DFT results

HSE06@PBE gives orthorhombic ordered Sn$_{0.5}$Si$_{0.5}$O$_2$ (Cmmm) a computed widest gap near the Fermi level of 4.130 eV and a computed gap between filled and empty levels of 4.130 eV.
B3LYP gives As substituting for Se in Mg2SSe (P-4m2) (1 in 8) a computed widest gap near the Fermi level of 2.555 eV, a computed gap between filled and empty levels of 0.000 eV, a net spin moment of the cell of 1 μB and a largest spin moment on one atom of 0.327 μB.
HSE03 gives a neutral vacant sulfur site (next to 2 Ta and 1 W) in a sheet of WNbTaSe$_4$S$_2$ (periodic cell with 27 atoms) a computed widest gap near the Fermi level of 1.104 eV and a computed gap between filled and empty levels of 0.262 eV.
HSE06@PBE predicts that a neutral Zn interstitial in MgZnGe2O6 (R3) (40-atom cell) has a computed widest gap near the Fermi level of 2.961 eV and a computed gap between filled and empty levels of 1.912 eV.
HSE06@PBE predicts that neutral antisite silicon on the tin sublattice in monoclinic Sn$_2$GeSiO$_8$ (C2/m) (periodic cell with 36 atoms) has a computed widest gap near the Fermi level of 2.723 eV and a computed gap between filled and empty levels of 2.723 eV.
PBE0 predicts that a phosphorus-for-carbon substitution (next to 1 Si and 3 Ti) in hexagonal TiSiC$_2$ (P6$_3$mc) (1-in-16 replacement) (remark: doubtful) has a computed widest gap near the Fermi level of 1.398 eV.
In experiments on undoped GeO2 (rutile, P42/mnm), the band gap is 4.68 eV (10 K, optical absorption). PBEsol+D3(BJ) gives a neutral oxygen self-interstitial in rutile GeO$_2$ (biaxially strained by -0.5% in the (001) plane, cell of 24 atoms) a computed widest gap near the Fermi level of 1.517 eV and a computed gap between filled and empty levels of 1.517 eV.
HSE predicts that WMo2Si6 (C222) has a computed widest gap near the Fermi level of 0.427 eV and a computed gap between filled and empty levels of 0.427 eV.
In experiments on undoped BN (hexagonal, P63/mmc), the band gap is 5.9 eV. DFT-LDA gives a neutral vacant boron site in tetragonal BN (I$\bar{4}$m2) (biaxially strained by -2% in the (001) plane, cell of 32 atoms) (remark: doubtful: the moment doesn't fit the electron count, so bands are partly filled on this k-mesh) a computed widest gap near the Fermi level of 3.400 eV and a computed gap between filled and empty levels of 0.000 eV.
PBE0@PBE gives a neutral P vacancy (site 2 of 2) in B3N2P (Cm) (36-atom cell) a computed widest gap near the Fermi level of 1.504 eV, a computed gap between filled and empty levels of 1.504 eV, a net spin moment of the cell of 1 μB and a largest spin moment on one atom of 0.070 μB.
DFT-LDA predicts that a neutral Sc vacancy (site 3 of 3) in Sc3AlInN5 (Cm) (30-atom cell) has a computed widest gap near the Fermi level of 1.603 eV and a computed gap between filled and empty levels of 0.000 eV.
r2SCAN+D3(BJ) predicts that a sulfur-for-phosphorus substitution (site 2 of 3) in triclinic ordered AlP$_{0.75}$Sb$_{0.25}$ (P1) (1-in-12 replacement) has a computed widest gap near the Fermi level of 1.002 eV and a computed gap between filled and empty levels of 0.000 eV.
HSEsol gives TaNbO5 (Pmn21) a computed widest gap near the Fermi level of 3.374 eV and a computed gap between filled and empty levels of 3.374 eV.
As measured, undoped Si3N4 (amorphous) has a band gap of 5.0 eV (approximate value). GGA-PBEsol gives a neutral vacant silicon site in beta-Si$_3$N$_4$ (periodic cell with 28 atoms) (remark: doubtful: the moment doesn't fit the electron count, so bands are partly filled on this k-mesh) a computed widest gap near the Fermi level of 3.437 eV and a computed gap between filled and empty levels of 0.000 eV.
PBE0 gives neutral antisite sodium on the lanthanum sublattice in orthorhombic Zr$_2$LaNaO$_6$ (Imm2) (periodic cell with 40 atoms) a computed widest gap near the Fermi level of 4.408 eV, a computed gap between filled and empty levels of 1.477 eV, a net spin moment of the cell of 2 μB and a largest spin moment on one atom of 0.671 μB.
r2SCAN+rVV10 gives a carbon-for-nitrogen substitution (site 4 of 4) in monoclinic Ge$_2$HfN$_4$ (Cc) (1-in-16 replacement) a computed widest gap near the Fermi level of 0.986 eV and a computed gap between filled and empty levels of 0.837 eV.
r²SCAN gives a 2D sheet of BiSb$_3$Se$_6$ a computed widest gap near the Fermi level of 0.847 eV and a computed gap between filled and empty levels of 0.847 eV.
Measurements on undoped BiSCl (Pnma) find a band gap of 1.89 eV (experimental value quoted from Springer Materials). PBE+D3(BJ) gives a phosphorus-for-sulfur substitution in demicheleite-(Cl) (BiSCl) (P doping level: 12.5%) a computed widest gap near the Fermi level of 1.503 eV and a computed gap between filled and empty levels of 0.000 eV.
As measured, NbBiO4 (Pnna) has an optical gap of 3.08 eV (at an unstated temperature, by diffuse reflectance, on a polycrystal). r2SCAN+rVV10 predicts that a tantalum-for-niobium substitution in monoclinic NbBiO$_4$ (P2/c) (1-in-4 replacement) has a computed widest gap near the Fermi level of 2.588 eV and a computed gap between filled and empty levels of 2.588 eV.
B3LYP gives LiBeAs (P4/nmm) a computed widest gap near the Fermi level of 2.357 eV and a computed gap between filled and empty levels of 2.357 eV.
As measured, undoped Rh2O3 (Rh2O3-I, corundum, R-3c) has an optical gap of 1.22 eV (indirect, weak transition near 830 nm, reflectance). vdW-DF-cx gives a platinum-for-rhodium substitution in alpha-Rh$_2$O$_3$ (1-in-16 replacement) a computed widest gap near the Fermi level of 0.513 eV and a computed gap between filled and empty levels of 0.000 eV.
GGA-PBE gives a tellurium-for-arsenic substitution (site 4 of 5) in trigonal AlGa$_5$PAs$_5$ (P3m1) (Te doping level: 6.67%) a computed widest gap near the Fermi level of 0.382 eV and a computed gap between filled and empty levels of 0.000 eV.
Experiment gives Mg0.25Zn0.75O (alloy, wurtzite, P63mc) a band gap of 3.8 eV (film, 300 K, optical absorption). DFT-LDA gives a neutral vacant oxygen site in tetragonal ordered Mg$_{0.25}$Zn$_{0.75}$O (I$\bar{4}$2m) (biaxially strained by +2.4% in the (001) plane, cell of 32 atoms) a computed widest gap near the Fermi level of 1.548 eV and a computed gap between filled and empty levels of 1.548 eV.
Experiment gives unstrained AgI (phase not stated) a band gap of 2.8 eV (298 K). r²SCAN predicts that tetragonal AgI (I4/mmm) ((001) biaxial strain, ε$_∥$ = -0.8%) has a computed widest gap near the Fermi level of 0.779 eV and a computed gap between filled and empty levels of 0.779 eV.